DFT results

* KO3Br (R3m): r2SCAN electron effective mass 0.66 m_e
* antifluorite rubidium sulfide, +2.25% uniaxial strain parallel to [001]: PBE+D4 electron effective mass 0.34 m_e
* hexagonal lanthanum oxysulfide (P-3m1), at 4 GPa: PBEsol electron effective mass 0.91 m_e
* cubic carbon (Fd-3m), (001)-plane biaxial strain: +2%, cell clamped out of plane: PBE electron effective mass 0.42 m_e [measured: unstrained C (diamond, Fd-3m): electron mass 0.386 m_e (single crystal, conductivity, time-resolved cyclotron resonance)]
* trigonal C2 Si1 Ti1 (P3m1): WC (remark: doubtful) electron effective mass 0.27 m_e
* cubic ordered K0.25Li0.75I (Pm-3m): PBE electron effective mass 0.32 m_e
* rhombohedral indium oxyfluoride (R-3m): LDA electron effective mass 0.20 m_e
* tetragonal ordered Mg0.5Cd0.5Te (P-4m2): PBEsol electron effective mass 0.12 m_e
* rock-salt SrTe (Fm-3m), at 2 GPa: PBE electron effective mass 0.34 m_e
* rhombohedral ordered Ge0.5Si0.5C (R3m), +0.8% equibiaxial strain in (0001): PBEsol electron effective mass 0.30 m_e
* zincblende boron nitride, [110] axis strained by +2.4%, remaining dimensions unchanged: PBEsol electron effective mass 0.38 m_e
* ilmenite-type MgGeO3 (R-3), at 8 GPa: BLYP electron effective mass 0.36 m_e
* rhombohedral ordered Sc0.5In0.5N (R-3m): PBE electron effective mass 0.43 m_e
* cristobalite-type boron phosphate (I-4), at 1.5 GPa: PBE+D3(BJ) electron effective mass 0.65 m_e
* cubic perovskite cesium cadmium bromide (Pm-3m): r2SCAN electron effective mass 0.19 m_e
* tetragonal ordered Mg0.5Zn0.5Te (P-4m2): PBE+D3 electron effective mass 0.12 m_e
* cubic potassium telluride (Fm-3m), +1% uniaxial strain parallel to [001]: PBEsol electron effective mass 0.29 m_e
* rock-salt RbF (Fm-3m): PBE electron effective mass 0.48 m_e
* cubic perovskite CsCdF3 (Pm-3m): SCAN electron effective mass 0.42 m_e
* rhombohedral magnesium germanium nitride (R-3m): PBE+D3(BJ) electron effective mass 0.38 m_e
* rhombohedral Li1 S2 Sc1 (R-3m), at 8 GPa: PBEsol electron effective mass 0.42 m_e
* vacancy-ordered double perovskite Cs2SnCl6 (Fm-3m), at 1.5 GPa: PBEsol electron effective mass 0.45 m_e
* zincblende zinc sulphide: PBEsol electron effective mass 0.17 m_e [measured: electron mass 0.2 m_e (infrared cyclotron resonance in pulsed fields)]
* trigonal ordered In0.5Al0.5N (P3m1): GLLB-SC electron effective mass 0.19 m_e